Calculated properties

At the PBE level, Hg4SeTe3 in P-43m (-3.6% uniaxial strain along [111]) shows a length of lattice vector a of 6.529 Å, a mass density of 7.552 g/cc, a mean NN distance of 2.776 Å, a shortest Se nearest-neighbour distance of 2.731 Å and a mean lateral strain ε_lat of 1.015 %.
According to PBE, Ba₂HfO₄ in I4/mmm has a mean NN distance of 2.272 Å, a length of lattice vector a of 4.193 Å and a c-axis lattice parameter of 13.62 Å.
At the MACE-MPA-0+D3(BJ) (machine-learned potential) level, BST50 in P4/mmm shows a volume per atom of 12.4 Å³/atom.
At the PBE level, manganese diboride in P6/mmm (+0.8% biaxial strain in the (0001) plane) shows a magnetic moment per atom of 0.00 μB/atom. Measurements on unstrained MnB2 (AlB2 type, P6/mmm) find a saturation moment per atom of 0.0633 μB.
At the PBEsol level, ordered CdSe₀.₅Te₀.₅ in R3m (+1.5% biaxial strain in the (0001) plane) (remark: without LO-TO splitting) shows a top zone-centre optical mode of 173 cm-1.
According to PBEsol, ZnSe in P42/mnm has a volume per atom of 23.6 Å³/atom. When ZnSe (F-43m) is measured, the volume is 22.76 Å³/atom (diffraction).
At the PBE level, MnV₂Cr₃C₈ in Pmm2 shows a magnetic moment per atom of 0.00 μB/atom.
According to AM05, HfZrTi₂Si₈ in Amm2 (remark: doubtful: it includes the strain energy of another functional's geometry) has a formation energy from the elements of -0.72 eV per atom.